First-principles data

Lu3Mg2GaTi2O12 (I41/acd)
functional: r2SCAN
G: 78 GPa
Young's modulus E: 201 GPa

CuGd3O6 (P-1, #2)
functional: r2SCAN+U
G: 59 GPa
Young's modulus E: 155 GPa

D019 Co3W (P63/mmc, #194)
functional: r2SCAN
G: 133 GPa
Young's modulus E: 340 GPa

Ni4WTa3B4 (Pmn21, #31)
functional: r2SCAN
G: 186 GPa
Young's modulus E: 462 GPa

Cu2Ca3O5 (Immm, #71)
functional: r2SCAN+U
G: 71 GPa
Young's modulus E: 180 GPa

Y3Gd5O12 (I212121, #24)
functional: r2SCAN
G: 61 GPa
Young's modulus E: 161 GPa

Ti7Si4N13 (R-3m, #166)
functional: PBEsol
G: 88 GPa
Young's modulus E: 209 GPa

LiYH4 (I41/a)
functional: r2SCAN
G: 21 GPa
Young's modulus E: 55 GPa

ζ-Mn2N
functional: r2SCAN
G: 86 GPa
Young's modulus E: 205 GPa

SiSeS (Pna21, #33)
functional: r2SCAN
G: 21 GPa
Young's modulus E: 50 GPa

Pd6SiSe2 (P-62m, #189)
functional: PBEsol
G: 24 GPa
Young's modulus E: 67 GPa

Na2BiSbSe4 (P21/c)
functional: r2SCAN
G: 22 GPa
Young's modulus E: 51 GPa

LiGaB2O5 (Ima2)
functional: r2SCAN
G: 66 GPa
Young's modulus E: 169 GPa

Cd2PI (Pna21, #33)
functional: r2SCAN+rVV10
G: 11 GPa
Young's modulus E: 29 GPa

Be2GeO4 (I-42m, #121)
functional: r2SCAN
G: 88 GPa
Young's modulus E: 219 GPa

GeTe (P213, #198)
functional: r2SCAN+rVV10
G: 27 GPa
Young's modulus E: 59 GPa
expt.: GeTe (R3m): shear modulus 20 GPa (resonant ultrasound spectroscopy at room temperature); GeTe (rhombohedral, R3m): Young's modulus 58.5 GPa (ceramic, 300 K, derived from ultrasonic sound velocities)

PtTiO4 (I41md)
functional: r2SCAN
G: 88 GPa
Young's modulus E: 236 GPa

DyCsSb2Te5 (Pnma, #62)
functional: r2SCAN+rVV10
G: 15 GPa
Young's modulus E: 38 GPa

FeF4 (C2/c)
functional: r2SCAN+U
G: 16 GPa
Young's modulus E: 39 GPa

RbTlIn2TeSe3 (C2)
functional: r2SCAN+rVV10
G: 15 GPa
Young's modulus E: 39 GPa

Pt5SeS4 (P42/m)
functional: r2SCAN
G: 33 GPa
Young's modulus E: 92 GPa

In4BaSe7 (Pmn21, #31)
functional: r2SCAN
G: 7 GPa
Young's modulus E: 18 GPa

ordered GaSb0.5As0.5 (Pna21, #33)
functional: r2SCAN+rVV10
G: 40 GPa
Young's modulus E: 100 GPa

Cu4AgNa3O8 (P2/m, #10)
functional: r2SCAN+U
G: 33 GPa
Young's modulus E: 88 GPa